HSE06@PBE run on AlGa5Se6, free-standing 2D crystal, under an in-plane biaxial strain of -1.5% finished: calculated smallest direct gap = 3.174 eV
RPBE run on B2Te5 in No. 87 finished: calculated smallest direct gap = 1.282 eV
GLLB-SC run on MgSnO3 in R32 finished: calculated smallest direct gap = 4.821 eV
HSE06@PBE run on NbO5Ta in No. 10 finished: calculated smallest direct gap = 4.618 eV
HSE06@PBE run on ordered HfSnS3.5Se0.5 in No. 8 finished: calculated smallest direct gap = 0.920 eV
HSE06@PBE run on ordered K0.5Li0.5TaO3 in No. 146 finished: calculated smallest direct gap = 4.515 eV
DFT-HSE06 run on ordered Hf0.5Zr0.5SnSe4, free-standing 2D crystal, ε = +2.4% along the shortest lattice translation, zero transverse strain finished: calculated smallest direct gap = 0.334 eV
PBE0 run on chalcopyrite magnesium silicon nitride in No. 122 finished: calculated smallest direct gap = 5.680 eV [experimental value: MgSiN2 (Pna21): smallest direct gap 6.35 eV (film, optical transmittance)]
DFT-HSE06 run on AlB3N2P2, free-standing 2D crystal finished: calculated smallest direct gap = 3.285 eV
rSCAN run on GeMgSSe in No. 160 finished: calculated smallest direct gap = 1.450 eV
AM05 run on ordered Sn0.25Ge0.25Si0.5O2 in No. 47, +0.5% uniaxial strain parallel to [010] finished: calculated smallest direct gap = 2.233 eV
HSE06@PBE run on ordered Li4Si0.5Ge0.5O4 in No. 38, -0.8% uniaxial strain parallel to [010] finished: calculated smallest direct gap = 6.530 eV